First-principles data

Q: What does PBEsol give for the (11-20) surface plane of Fe<sub>3</sub>Mn (P-6m2) (7.3 Å film) (remark: doubtful)?
A: The density of states N(E) averaged over approximately E<sub>F</sub> ± 0.2 eV is 1.964 states/eV per atom.

Task: estimate the PBEsol result for a (001) film of InSc<sub>2</sub>N<sub>3</sub> (about 10 Å thick ({110} on the underlying cubic axes)).
Answer: computed E<sub>g</sub> 0.74 eV

Q: What does PBEsol give for the (100) surface plane of CaN<sub>2</sub> (I4/mmm) (5.3 Å film)?
A: The specific surface energy is 0.66 J/m^2.

Q: What does HSE06 give for ZrNCl (R-3m)?
A: The computed smallest valence-to-conduction band gap at the same k-point is 3.259 eV.
In experiments on it, the smallest direct gap is 3.4 eV (at an unstated temperature, by optical absorption).

Task: estimate the PBE0 result for an antimony substitutional on selenium in Zn3SSeTe (P3m1, No. 156) (1 out of 4).
Answer: computed occupied-unoccupied gap 0.000 eV

Q: What does PBEsol give for the (110) surface plane of Heusler InCo<sub>2</sub>Fe (Fm-3m) (8.3 Å film)?
A: The specific surface energy is 1.89 J/m^2.

Task: estimate the r2SCAN result for C15 Mg2La (Fd-3m).
Answer: density of states N(E) averaged over approximately E<sub>F</sub> ± 0.4 eV 0.878 states/eV per atom

Task: estimate the LDA result for Ni (Fm-3m).
Answer: density of states N(E) averaged over approximately E<sub>F</sub> ± 0.2 eV 1.705 states/eV per atom, mean magnitude of the group velocity on the Fermi surface 2.804 10⁵ m/s, spin polarization P close to the Fermi level -80.26 % and maximum spin magnetic moment on a single atom 0.645 μ_B
Experiment gives it an ordered moment of 0.6 μB (fcc, for Ni, 0 K, neutron diffraction).

Task: estimate the PBE+D3(BJ) result for the neutral tantalum vacancy (VTa) (site 2 of 2) in 4H(b)-TaSe<sub>2</sub> (36-atom cell, Se-rich).
Answer: E<sub>f</sub> 1.82 eV

Q: What does PET-OMAD-S (machine-learned potential) give for NbHf<sub>4</sub>C<sub>3</sub>N<sub>2</sub> (Imm2)?
A: The shear modulus (VRH average) is 168.2 GPa, the E<sub>Hill</sub> is 411.9 GPa, the VRH Poisson's ratio is 0.225, the longitudinal sound velocity v<sub>l</sub> (polycrystalline) is 6.180 km/s, the polycrystalline transverse sound velocity is 3.683 km/s and the θ<sub>D</sub> from elastic constants is 535.2 K.

Q: What does LDA give for ZrFe6SiGe5 (P-6m2) (remark: doubtful: it includes the strain energy of another functional's geometry)?
A: The ΔE<sub>mix</sub> vs. P6/mmm ZrFe<sub>6</sub>Ge<sub>6</sub> and P6/mmm ZrFe<sub>6</sub>Si<sub>6</sub> is -7.803 meV/atom.

Task: estimate the optB88-vdW result for the (001) surface plane of TiWO<sub>4</sub> (P2<sub>1</sub>/c) (7.5 Å film).
Answer: work function Φ 4.59 eV

Task: estimate the PBEsol result for the (11-20) surface plane of W<sub>2</sub>CO (P3m1) (7.3 Å film).
Answer: specific surface energy 1.02 J/m^2

Q: What does r2SCAN give for the (100) surface plane of ferroelectric orthorhombic HfO<sub>2</sub> (7.9 Å film) (remark: doubtful: it includes the strain energy of another functional's geometry)?
A: The specific surface energy is 1.54 J/m^2.

Q: What does HSE06 give for the (11-20) surface plane of AlBN<sub>2</sub> (P3m1) (8.6 Å film)?
A: The computed E<sub>g</sub> is 3.80 eV.

Q: What does LDA give for GeSi<sub>5</sub> (P-1)?
A: The computed largest eigenvalue gap in the neighborhood of the Fermi level is 0.483 eV and the computed occupied-unoccupied gap is 0.483 eV.